According to HSE06, lithium molybdenum nitride (LiMoN$_{2}$) (R3m) has a calculated E$_{g}$ of 0.00 eV. At the r²SCAN level, Ca2La2NiO7 (C2) shows a magnetic moment of 0.00 μB per atom. At the r²SCAN+rVV10 level, the Ga$_{2}$GeTe$_{2}$(01$\bar{1}$4) surface (P3m1) (remark: may be polar) shows a γ$_{surf}$ of 0.66 J/m2. According to r²SCAN, ZrTe$_{2}$O$_{8}$ (P2) has a crystallographic density D$_{x}$ of 5.54 g cm⁻³, a signed distance to the hull of all other phases (positive above) of 39 meV per atom and an energy of cohesion of 4.67 eV per atom. At the r²SCAN0 level, lithium lanthanum gallium oxide (Li$_{2}$LaGaO$_{4}$) (I$\bar{4}$2m) shows a calculated E$_{g}$ of 7.21 eV. According to r²SCAN, the LaBi$_{2}$Cu$_{3}$O$_{3}$Se$_{3}$(001) surface (Pmmn) has a γ$_{surf}$ of 0.66 J/m2. At the r²SCAN level, the (110) facet of iron monoboride (FeB) (I4$_{1}$/amd) shows a work function of 5.06 eV. Experimentally, FeB (Pnma) has a work function of 3.6 eV. According to r²SCAN, lutetium digermanate (Lu$_{2}$Ge$_{2}$O$_{7}$) (Pnma) has an atomic volume of 12.9 Å³ per atom. In experiments on Lu2Ge2O7 (P41212), the volume is 12.57 Å³/atom (diffraction).